Crystal; Symmetry; System; expt.; Method; Remark; Result
trigonal Br2CaH12O6; P321, no. 150; +0.5% uniaxial strain along [0001]; -; DFT-PBEsol; -; mean electron effective mass 0.40 m_e
monoclinic AlGaHfMoO8; Cm, no. 8; +1.2% biaxial strain in the (010) plane; -; GLLB-SC; doubtful; hole mass (harmonic mean over directions) 8.414 m_e
Re3P; I-42m; -; -; DFT (LDA); -; calculated band gap 0.0 eV
cubic N4ScTi3; Pm-3m, no. 221; -; -; DFT-PBEsol; -; density of states within about 0.2 eV of the Fermi level 0.380 states/eV per atom
BiS6Sb3; -; atomically thin sheet, +2% uniaxial strain in its plane, at right angles to a shortest lattice vector; -; DFT-PBE; -; mean electron effective mass 0.54 m_e
tetragonal Ga5PtW2; P4/mmm, no. 123; on the lattice of W2PtAl5; -; DFT-PBEsol; -; calculated band gap 0.0 eV
trigonal AlGa2P3; P3m1, no. 156; -; -; DFT-r2SCAN; -; volume 20 Å³/atom
CuIn4; C2/m; -; -; DFT-PBEsol; -; volume 22 Å³/atom
monoclinic Cd3Mg3S8Zn2; C2/m, no. 12; -; -; MACE-MPA-0+D3(BJ) (machine-learned potential); -; volume 18 Å³/atom
tetragonal CLi2Ni2S; P4mm, no. 99; -; -; DFT-PBEsol; -; formation energy -0.2 eV/atom
tetragonal GaIn3S4; I-42m, no. 121; -; -; DFT-PBEsol; -; formation energy -0.5 eV/atom
trigonal Cl6MnNb; P-31m, no. 162; on the lattice of MnNbBr6; -; rev-vdW-DF2; -; "mean distance to the nearest neighbour 2.438 Å; mean distance from the Cl site to its 2 nearest neighbours 2.479 Å"
rhombohedral O8SiSn2W; R3m, no. 160; at 2 GPa; -; DFT-PBEsol; -; calculated band gap 1.7 eV
AgAuGa2O4; P-6m2; -; -; DFT-PBEsol; -; bulk modulus 165 GPa
tetragonal Al2In3P5; I-4m2, no. 119; -; Al2In3P5 (alloy, P63mc): band gap = 2.23 eV (nanostructure, 300 K, photoluminescence); DFT-HSE06; -; calculated smallest direct gap 2.067 eV
tetragonal Pt2Si2Y; I4/mmm, no. 139; -; -; DFT-PBE; -; density of states within about 0.2 eV of the Fermi level 0.576 states/eV per atom
rhombohedral LiNaNbO6Ta; R3, no. 146; +3.6% biaxial strain in the (0001) plane, other dimensions held; -; HSE06@PBE; -; calculated band gap 4.9 eV
monoclinic GaInN2; Cm, no. 8; -; -; MACE-MPA-0 (machine-learned potential); -; volume 14 Å³/atom
tetragonal CsKMgSe2; P-4m2, no. 115; on the lattice of CsKMgTe2; -; GW (G0W0 from LDA); -; calculated band gap 1.9 eV
MgFe2O4; Fd-3m; -; -; DFT (LDA); not the ground state; calculated band gap 0.0 eV
monoclinic GePd2Pt2Si3; Pm, no. 6; +1.5% uniaxial strain along [001]; -; DFT-r2SCAN; -; "density of states within about 0.4 eV of the Fermi level 0.255 states/eV per atom; energy relative to the unstrained cell 1.843 meV/atom; uniaxial stress, positive in tension 2.521 GPa"
Ba2PbHf3O9; P4/mmm; +1.5% biaxial strain in the (110) plane; -; PET-OMat-S (machine-learned potential); -; volume 15 Å³/atom
trigonal MoS3SeTi; P3m1, no. 156; on the lattice of WMoS3Se; -; DFT-PBE; -; density of states within about 0.2 eV of the Fermi level 0.274 states/eV per atom
rhombohedral BiSbTe3; R3m, no. 160; +1.5% uniaxial strain along [1-100]; -; PBE+D3; -; volume 33 Å³/atom
trigonal Cd4SeTe3; P3m1, no. 156; +2% biaxial strain in the (0001) plane; -; DFT-r2SCAN; -; "hole mass (harmonic mean over directions) 0.237 m_e; energy relative to the unstrained cell 5.339 meV/atom; mean in-plane stress, positive in tension 1.390 GPa"
trigonal CaMgTe2; P3m1, no. 156; +2.4% biaxial strain in the (0001) plane; -; WC; -; calculated band gap 2.0 eV
hexagonal indium monotelluride; P6_3/mmc, no. 194; -; -; PBE+D3(BJ); -; "shear modulus (Hill average) 13.56 GPa; Young's modulus (Hill average) 34.22 GPa; elastic constant C11 52.12 GPa; elastic constant C12 16.87 GPa; elastic constant C13 11.01 GPa"
Zr4TiC2N3; I4/mmm; -; -; DFT-PBEsol; -; volume 12 Å³/atom
tetragonal Al5As2P2Sb; I-4m2, no. 119; on the lattice of Ga5P2As2Sb; -; DFT-PBEsol; -; "mean distance to the nearest neighbour 2.433 Å; mean distance from the Al site to its 4 nearest neighbours 2.453 Å"
elpasolite Cs2NaBiF6; Fm-3m; -; -; DFT-r2SCAN; -; hole mass (harmonic mean over directions) 5.703 m_e
trigonal Al4CN3Ti8; P-3m1, no. 164; +2% biaxial strain in the (0001) plane; -; DFT-PBEsol; -; "density of states within about 0.4 eV of the Fermi level 0.455 states/eV per atom; energy relative to the unstrained cell 9.988 meV/atom; mean in-plane stress, positive in tension 6.088 GPa"
orthorhombic BWO; Cmce, no. 64; +2% uniaxial strain along [001], other dimensions held; -; DFT-PBE; -; calculated smallest direct gap 0.860 eV